compound, space group, case, method, calculated band gap [eV], experiment
SnI2, No. 12, -, rVV10, 1.5, band gap 2.4 eV
CaGeO3 perovskite, No. 62, "under biaxial strain of -2.25% in the (100) plane, other dimensions fixed", evGW0@PBEsol, 5.1, -
InGaP2, P3m1, at 0.5 GPa, HSE06 hybrid DFT, 1.5, "Ga0.5In0.5P (alloy, F-43m) at ambient pressure: band gap 1.85 eV (direct)"
Ga7P4As3, R3m, -, HSE06 hybrid DFT, 2.0, -
PtRhAl2, I-4m2, on the lattice of PtNiAl2, DFT-LDA, 0.0, -
WTa5N6, No. 174, -, r2SCAN meta-GGA, 0.0, -
Ba4Bi2O, I4mm, on the lattice of Sr4Bi2O, r2SCAN meta-GGA, 0.5, -
La3CdO, No. 221, under uniaxial strain of -1% in the [110] direction, HSE12s, 0.0, -
AgTiB, No. 63, (100) plane strained biaxially by +1.2%, SCAN, 0.0, -
NaIn3P2Te2, P-4m2, -2% biaxial strain in the (001) plane, HSE06 hybrid DFT, 1.1, -
NaSnP, R3m, -, DD-RSH-CAM, 0.9, "NaSnP (P63mc): optical gap 0.95 eV (from a Tauc plot for an indirect gap, at an unstated temperature, by diffuse reflectance)"
SrBaNCl, No. 160, -, HSE06 hybrid DFT, 2.5, -
Cu4Ra2AsP3, No. 38, -, HSE06 hybrid DFT, 0.0, -
TaSi3C4, No. 160, -, mBEEF, 0.0, -
Cd3BeS2Se2, No. 160, -, evGW0@r2SCAN, 2.0, -
SrCdOSe, P63mc, on the lattice of BaCdOSe, DD-RSH-CAM, 3.0, -
AlCsSe3, No. 9, (001) plane strained biaxially by +1.6%, r2SCAN meta-GGA, 2.1, -
KNa2Au3SbP, R3m, +1.6% biaxial strain in the (0001) plane, DFT (PBEsol), 0.2, -
RhHfLiGe, No. 216, -, r2SCAN meta-GGA, 1.8, -
SnMo2S6, No. 164, at the lattice parameters of Hf2SnS6, LAK, 0.0, -
Nb2CrCN2, No. 71, (010) plane strained biaxially by -3%, HSE06 hybrid DFT, 0.0, -
InSrNaF6, No. 149, at the lattice parameters of NaSrGaF6, MS-PBEl, 6.3, -
rock-salt HfC, No. 225, (111) plane strained biaxially by +3%, HSE06 hybrid DFT, 0.0, -
GeTa2C2Sn, I-4m2, -, HISS, 0.0, -